## carbon tetrafluoride phase II
HSE06+D3 results
remark: doubtful: two programs disagree under rVV10
average volume per atom: 13.4 Å^3/atom
experiment: volume 13.32 Å³/atom (diffraction)

## Pt$_{8}$Cu$_{3}$AgGa$_{4}$ (space group Immm)
LDA (VWN) results
density of electronic states g(E) within roughly 0.4 eV on either side of the Fermi level: 0.265 states/eV per atom

## Mn$_{2}$AlZn (space group P4/mmm)
PBEsol results
remark: without LO-TO splitting
maximum zone-center phonon frequency (no LO-TO splitting): 361 1/cm

## TaNb3B4 (space group Pm-3m), +1.6% uniaxial strain along [110]
r2SCAN+D3(BJ) results
density of electronic states g(E) within roughly 0.2 eV on either side of the Fermi level: 0.210 states/eV per atom
strain energy E$_{s}$: 3.472 meV atom⁻¹
uniaxial stress (tension positive): 5.700 GPa

## CuFePb (space group P4/nmm), on the lattice of CuFeSb
PBEsol results
remark: doubtful
magnetocrystalline anisotropy energy E$_{MCA}$ (positive favors an easy axis): 0.041 meV atom⁻¹
K$_{MCA}$ (> 0 for an easy axis): 0.427 MJ/m³

## Ti$_{2}$Mn$_{2}$Ir$_{2}$AlGe (space group P$\bar{4}$m2)
PBEsol+DMFT results
largest screened d-shell local moment in the paramagnetic phase: 0.573 μB
largest instantaneous d-shell moment m$_{inst}$: 1.909 μB
quasiparticle mass renormalisation: 1.486

## Cd$_{3}$Mg$_{4}$SSe$_{6}$ (space group Cm)
PET-MAD-S 1.6 (machine-learned potential) results
lowest optical phonon frequency at Γ (imaginary shown as negative): 40.17 1/cm

## HgGeSe (space group Pmn21), +1.2% biaxial strain in the (001) plane
LDA results
mean in-plane normal stress in the tension-positive convention: 0.965 GPa

## Al$_{2}$B$_{4}$As$_{3}$PSb$_{2}$ (space group Cm), +1.5% uniaxial strain along [010]
HSE06 results
effective mass of electrons: 0.31 mₑ

## NbMoSe$_{4}$ (space group Pmma)
HSE06+D3(BJ) results
remark: doubtful: it includes the strain energy of another functional's geometry
formation energy: -0.82 eV atom⁻¹

## Hf3GeN2 (space group P63/mmc)
PBEsol results
density of electronic states g(E) within roughly 0.4 eV on either side of the Fermi level: 0.304 states/eV per atom

## WC-type NbN (space group P-6m2), +4.5% shear strain between [11-20] and [1-100]
MVS results
density of electronic states g(E) within roughly 0.2 eV on either side of the Fermi level: 0.061 states/eV per atom